Compound & Space group & Case & Theory & Remark & Result & measured \\
\hline
Si7Ge9 & P3m1 & +1.6% uniaxial strain along [0001] & Tersoff (force field) & without LO-TO splitting & top optical phonon 498 cm⁻¹ & - \\
ordered Hg$_{0.75}$Zn$_{0.25}$Se$_{0.5}$Te$_{0.5}$ & R3m & - & DFT (PBEsol) & - & lowest optical phonon at the zone centre (negative if imaginary) 19.40 cm⁻¹ & - \\
CdRuCaH$_6$ & Cm & on the lattice of BaRuCdH6 & rev-vdW-DF2 & - & theoretical smallest direct gap 1.441 eV & - \\
ordered Mg$_{0.2}$Cd$_{0.8}$S$_{0.4}$Se$_{0.6}$ & Imm2 & - & PET-OMat-S (machine-learned potential) & - & bulk modulus 48 GPa & - \\
PdPtSe$_4$ & C2/m & +1.5% biaxial strain in the (100) plane & mTASK & - & density of states within about 0.2 eV of the Fermi level 0.272 states/eV per atom & - \\
Ir$_2$AsPO$_8$ & Imm2 & - & MACE-MPA-0 (machine-learned potential) & - & energy of formation -1.15 eV per atom & - \\
ZnSrAsI & R$\bar{3}$m & - & r2SCAN+D3(BJ) & - & hole mass (harmonic mean over directions) 0.311 m_e & - \\
YAsV$_2$O$_8$ & I$\bar{4}$m2 & - & DFT-LDA & - & hole mass (harmonic mean over directions) 1.374 m_e & - \\
BaCuF$_3$ & Pm$\bar{3}$m & - & MS2 & - & theoretical band gap 0.00 eV & - \\
Pd3Zn & Pm-3m & -1.5% biaxial strain in the (001) plane & DFT-LDA & - & volume 13.8 Å³ per atom & - \\
Ag$_3$Zn$_2$Sr & P6/mmm & - & DFT (PBEsol) & - & bulk modulus 75 GPa & - \\
Au$_5$Mn & Cmmm & - & r2SCAN+rVV10 & - & density of states within about 0.2 eV of the Fermi level 0.334 states/eV per atom; spin polarisation near the Fermi level -18.44 %; largest spin moment on one atom 4.425 μB & - \\
AlLiS$_2$O$_8$ & C2/m & - & r2SCAN meta-GGA & without LO-TO splitting & top optical phonon 1328 cm⁻¹ & - \\
NiPdAg2O4 & P2/m & +1% biaxial strain in the (001) plane & HSE06 hybrid DFT & - & theoretical band gap 1.11 eV & - \\
FeMnLaGe$_2$ & I$\bar{4}$m2 & on the lattice of LaMnFeSi2 & HSE03 & - & density of states within about 0.2 eV of the Fermi level 0.324 states/eV per atom; spin polarisation near the Fermi level -43.04 %; largest spin moment on one atom 4.056 μB & - \\
CdPSeS$_2$ & C2/m & - & HSE06+D3 & - & lowest optical phonon at the zone centre (negative if imaginary) 21.41 cm⁻¹ & - \\
Na$_4$KRbH$_6$ & C2/m & - & TASK & - & mean electron mass 0.76 electron masses & - \\
9R-ZnS & R3m & - & DFT (PBEsol) & - & static permittivity 8.9 & ZnS (F-43m): static permittivity = 8.9 (300 K, oscillator fit to infrared reflectivity) \\
Al$_2$SrS$_4$ & I422 & - & DFT (PBEsol) & - & volume 22.7 Å³ per atom & - \\
AlInO$_3$ & R3m & -3.6% biaxial strain in the (11-20) plane & SevenNet-0+D3(BJ) (machine-learned potential) & - & energy relative to the unstrained cell 24.29 meV/atom; mean in-plane stress, positive in tension -9.592 GPa & - \\
SnBaSSe & Pmm2 & - & r2SCAN meta-GGA & - & volume 32.0 Å³ per atom & - \\
Hf$_4$Sc & I4/m & - & r2SCAN meta-GGA & - & volume 22.7 Å³ per atom & - \\
MoNb$_4$Ta & Cmmm & - & r2SCAN+SOC & - & density of states within about 0.4 eV of the Fermi level 1.167 states/eV per atom; energy of mixing from Nb5Mo and Ta5Mo in the Cmmm structure -8.534 meV/atom & - \\
Pt$_4$SnS$_3$Se$_7$ & P3m1 & - & r2SCAN+rVV10 & without LO-TO splitting & top optical phonon 318 cm⁻¹ & - \\